First-principles data

According to HSE06, CaWO4 in I41/a (-2% uniaxial strain along [001]) has an atomic volume of 13.0 A^3/atom. Measurements on unstrained CaWO4 (I41/a) find a volume of 13.02 Å³/atom (298 K, diffraction). According to vdW-DF, BaSrNBr in No. 160 has a conduction-band effective mass of 0.29 m_e. At the r²SCAN level, BaZnTe2O7 in No. 40 ((001) plane strained biaxially by -3%, remaining dimensions unchanged) shows a softest optical mode frequency at q = 0 (negative if unstable) of 50.91 1/cm. At the LAK level, HgTe in No. 216 (ε_biax = +1.2% in the (001) plane) shows a strain energy of 1.112 meV/atom and a mean in-plane stress σ_∥ (positive = tensile) of 0.398 GPa. According to PBEsol, NiPt2Fe in No. 123 has a total magnetic moment per atom of 1.17 μB per atom. According to PBEsol, InGaSTe2 in No. 9 (ε_biax = -0.5% in the (001) plane) (remark: doubtful) has a one-third of the trace of the high-frequency dielectric tensor of 9.023 and a zero-frequency electronic refractive index (directional average) of 3.004. According to LDA, Cd2GeSiAs4 in No. 82 has an elastic tensor component C33 of 89.21 GPa, an elastic tensor component C44 of 44.81 GPa, a Poisson's ratio (Voigt–Reuss–Hill average) of 0.289, a speed of sound (longitudinal, polycrystalline) of 4.533 km/s, a transverse sound velocity v_t of the polycrystalline aggregate of 2.469 km/s and a θ_D from the mean sound velocity of 285.2 K. At the r2SCAN+D3(BJ)-ATM level, InTaO4 in Cmmm (+3% shear strain between [010] and [100]) shows a strain energy of 1.006 meV/atom and a shear stress of 0.879 GPa. At the LDA level, V2Ru in No. 139 shows a ΔE_f of -0.30 eV/atom. According to rVV10, YIrH6 in No. 166 has a ΔE_f of -0.45 eV/atom. At the r²SCAN level, Sr3Ca3SnS8 in R-3m (+3% uniaxial strain along [11-20]) shows a strain energy of 5.173 meV/atom and a uniaxial stress (tension positive) of 2.079 GPa. According to HSE06, Li4AgNI2 in No. 71 has a ΔE_f of -0.77 eV/atom. At the HISS+SOC level, Cu7Ge in No. 225 ([110], [001] shear strain component = +2.25%) shows a computed energy gap of 0.00 eV. At the r²SCAN level, Hg3S2Se in No. 36 shows a computed energy gap of 0.00 eV. According to HSE06, TiMo2NbC2 in Pm has a ΔE_f of -0.48 eV/atom. At the PBEsol level, TaNb2Pt3Al6 in No. 65 shows a DOS within ~0.4 eV of E_F of 0.451 states/eV per atom and a maximum phonon frequency at Γ (simulation cell) of 343.4 1/cm.